compound & symmetry & system & functional & remark & result & measured \\
\hline
Sc5Ir4Pd & P4/mmm & - & HSE06 & doubtful & average DOS within approximately ±0.2 eV of the Fermi level 0.194 states/eV per atom & - \\
Al2VO5 & Cmcm & (010) surface, 9.3 Å film & vdW-DF-cx & - & average DOS within approximately ±0.2 eV of the Fermi level 0.329 states/eV per atom; DOS spin polarization near EF 99.70 %; largest on-site spin moment 1.383 μB & - \\
Mg3WRh4 & I4/mmm & - & HSE06 & - & average DOS within approximately ±0.2 eV of the Fermi level 0.185 states/eV per atom & - \\
CoGaGe & - & (110)-oriented film, ~10 Å thick, indexed on the ordered crystal's axes, outermost Co replaced by Ni & AM05 & - & average DOS within approximately ±0.2 eV of the Fermi level 0.636 states/eV per atom & - \\
NbPt & - & (100)-oriented film, thickness ≈ 9 Å, Ta substituted for the outermost Nb & optB88-vdW & - & average DOS within approximately ±0.2 eV of the Fermi level 1.041 states/eV per atom & - \\
Mg2YAs2(10-11) & P-3m1 & slab thickness = 13.1 Å & r2SCAN & - & average DOS within approximately ±0.2 eV of the Fermi level 0.330 states/eV per atom & - \\
CoPt2Ni4 & C2/m & - & PBEsol & - & average DOS within approximately ±0.2 eV of the Fermi level 1.408 states/eV per atom; DOS spin polarization near EF -70.25 %; largest on-site spin moment 1.849 μB & - \\
BaPdIn & P-62m & (10-10) surface, 6.7 Å film & r2SCAN+D3(BJ) & doubtful & average DOS within approximately ±0.2 eV of the Fermi level 0.569 states/eV per atom & - \\
TiIr & - & (010) film, about 8 Å thick ({110} on the underlying tetragonal axes) & r2SCAN & - & average DOS within approximately ±0.2 eV of the Fermi level 0.795 states/eV per atom & - \\
Ti2TaMo3 & - & (110)-oriented film, thickness ≈ 9 Å, Zr substituted for the outermost Ti & HSE06 & - & average DOS within approximately ±0.2 eV of the Fermi level 0.668 states/eV per atom & - \\
SrMgAu2Ga2 & P-3m1 & - & OFR2 & - & average DOS within approximately ±0.2 eV of the Fermi level 0.346 states/eV per atom & - \\
La6GeSe5(010) & C2/m & slab thickness = 19.3 Å & SOGGA & - & average DOS within approximately ±0.2 eV of the Fermi level 0.513 states/eV per atom & - \\
YCuP & I41md & - & PBEsol & - & average DOS within approximately ±0.2 eV of the Fermi level 0.439 states/eV per atom; Voigt–Reuss–Hill shear modulus 78.84 GPa; polycrystalline Young's modulus (Hill) 194.7 GPa; elastic constant C11 210.6 GPa; elastic constant C12 69.76 GPa; elastic constant C13 72.50 GPa & - \\
Ru4Rh3(0001) & P63/m & slab thickness = 10.7 Å & r2SCAN & - & average DOS within approximately ±0.2 eV of the Fermi level 1.304 states/eV per atom & - \\
UCu2Si2 & I4/mmm & - & r2SCAN & - & average DOS within approximately ±0.2 eV of the Fermi level 0.562 states/eV per atom; DOS spin polarization near EF 65.72 %; largest on-site spin moment 2.332 μB & ordered moment 2 μB (for U, neutron powder diffraction) \\
MgInSnBi & - & (110)-oriented film, ~7 Å thick, indexed on the ordered crystal's axes, outermost In replaced by Cd & r2SCAN & - & average DOS within approximately ±0.2 eV of the Fermi level 0.497 states/eV per atom & - \\